Computed values

rev-vdW-DF2 predicts that trigonal TiS2O6 in No. 164 has a computed lowest direct band-gap energy E_dir of 2.068 eV. r²SCANh gives tetragonal In2GaAl2P5 in No. 119 a computed lowest direct band-gap energy E_dir of 2.327 eV. DFT (r2SCAN) gives rhombohedral CdZn6Se7 in No. 160 a computed lowest direct band-gap energy E_dir of 1.435 eV. hybrid DFT (HSE06) gives triclinic Lu3CuO6 in No. 2 (+1.5% uniaxial strain along [010]) a computed lowest direct band-gap energy E_dir of 2.169 eV. DFT (r2SCAN) predicts that monoclinic W3MoSe4Te4 in No. 8 has a computed lowest direct band-gap energy E_dir of 1.173 eV. TASK gives HfZr2SiC4 in P3m1 (at 5 GPa) a computed lowest direct band-gap energy E_dir of 1.468 eV. hybrid DFT (HSE06) gives triclinic K2Sb2SSe3 in No. 1 (at 2 GPa) a computed lowest direct band-gap energy E_dir of 1.767 eV and an orientationally averaged effective hole mass (harmonic average) of 0.590 mₑ. DFT (r2SCAN) gives Cd3Al2O6 in R3m (on the lattice of Mg3Al2O6) a computed lowest direct band-gap energy E_dir of 0.898 eV. HSE06+D3 predicts that orthorhombic NOCl in No. 62 (at 4 GPa) has a computed lowest direct band-gap energy E_dir of 2.783 eV. DD-r²SCANH gives triclinic C27H22N2O in No. 2 (at 1 GPa) a computed lowest direct band-gap energy E_dir of 3.506 eV. hybrid DFT (HSE06) predicts that monoclinic Tl2S5 in No. 12 has a computed lowest direct band-gap energy E_dir of 1.423 eV. hybrid DFT (HSE06) gives monoclinic Ca5S4Se in No. 12 (+1.5% shear strain between [001] and [010]) a computed lowest direct band-gap energy E_dir of 3.747 eV, a strain-induced change in total energy of 0.775 meV/atom and a shear stress τ of 0.692 GPa. hybrid DFT (HSE06) predicts that monoclinic SrLaF5 in No. 15 has a computed lowest direct band-gap energy E_dir of 9.166 eV. GW (G0W0@r²SCAN) gives triclinic KPH in No. 1 (-1.5% uniaxial strain along [100]) a computed lowest direct band-gap energy E_dir of 3.677 eV. revPBE0 predicts that tetragonal YSb2O4Cl in No. 123 has a computed lowest direct band-gap energy E_dir of 3.084 eV. B3PW91 predicts that orthorhombic Sn2STe in No. 38 has a computed lowest direct band-gap energy E_dir of 1.208 eV and a median of the optical transition energies of 2.544 eV. GW (G0W0@PBEsol) gives rhombohedral Sr2In3GaO8 in No. 166 a computed lowest direct band-gap energy E_dir of 3.185 eV. SCAN gives tetragonal YScAl2N4 in No. 119 a computed lowest direct band-gap energy E_dir of 1.447 eV. r²SCAN+D3(BJ) gives GeBiTe3 in R-3 a computed lowest direct band-gap energy E_dir of 0.632 eV. mBEEF predicts that La3TaS7 in Cmcm (+1% biaxial strain in the (001) plane) has a computed lowest direct band-gap energy E_dir of 1.563 eV. GW (G0W0@HSE06) gives triclinic SiO2 in No. 1 a computed lowest direct band-gap energy E_dir of 9.566 eV. In the lab, SiO2 (P42/mnm) shows an optical gap of 8.75 eV (single crystal, 290 K, optical absorption threshold). DFT (LDA) gives CdHgTiSe4 in I-4 a computed lowest direct band-gap energy E_dir of 1.215 eV. DSH predicts that UH2O4 in Cmce (+1% biaxial strain in the (100) plane) has a computed lowest direct band-gap energy E_dir of 6.046 eV. hybrid DFT (HSE06) gives monoclinic In2Ga2S3Te in No. 6 a computed lowest direct band-gap energy E_dir of 1.874 eV. PBEsol0 predicts that tetragonal Cu6TaVTe8 in No. 115 has a computed lowest direct band-gap energy E_dir of 2.283 eV. DFT-PBEsol gives orthorhombic Sc2O3 in No. 60 a computed lowest direct band-gap energy E_dir of 3.655 eV. As measured, Sc2O3 (Ia-3) has a band gap of 6.0 eV (approximate). hybrid DFT (HSE06) gives tetragonal Rb2TeO2F4 in No. 87 a computed lowest direct band-gap energy E_dir of 5.382 eV and a median of the optical transition energies of 14.91 eV. GLLB-SC predicts that wurtz-stannite AgCd2GaS4 has a computed lowest direct band-gap energy E_dir of 2.377 eV. Experimentally, AgCd2GaS4 (Pmn21) has a band gap of 2.28 eV (single crystal, 297 K, optical absorption edge). evGW@r²SCAN gives orthorhombic B3P2As in No. 25 (at 4 GPa) a computed lowest direct band-gap energy E_dir of 2.011 eV. HSE06+D3 predicts that trigonal S in No. 154 (+1.5% uniaxial strain along [0001], other dimensions held) has a computed lowest direct band-gap energy E_dir of 3.482 eV, a strain-induced change in total energy of 2.347 meV/atom and a uniaxial stress σ (positive in tension) of 1.994 GPa. rVV10 predicts that monoclinic C18H8N4O2 in No. 12 (+1% uniaxial strain along [100]) has a computed lowest direct band-gap energy E_dir of 1.459 eV. GW (G0W0@PBE) gives Si in C2/m a computed lowest direct band-gap energy E_dir of 1.048 eV. When Si (Fd-3m) is measured, the smallest direct gap is 3.4 eV (298 K, at Γ).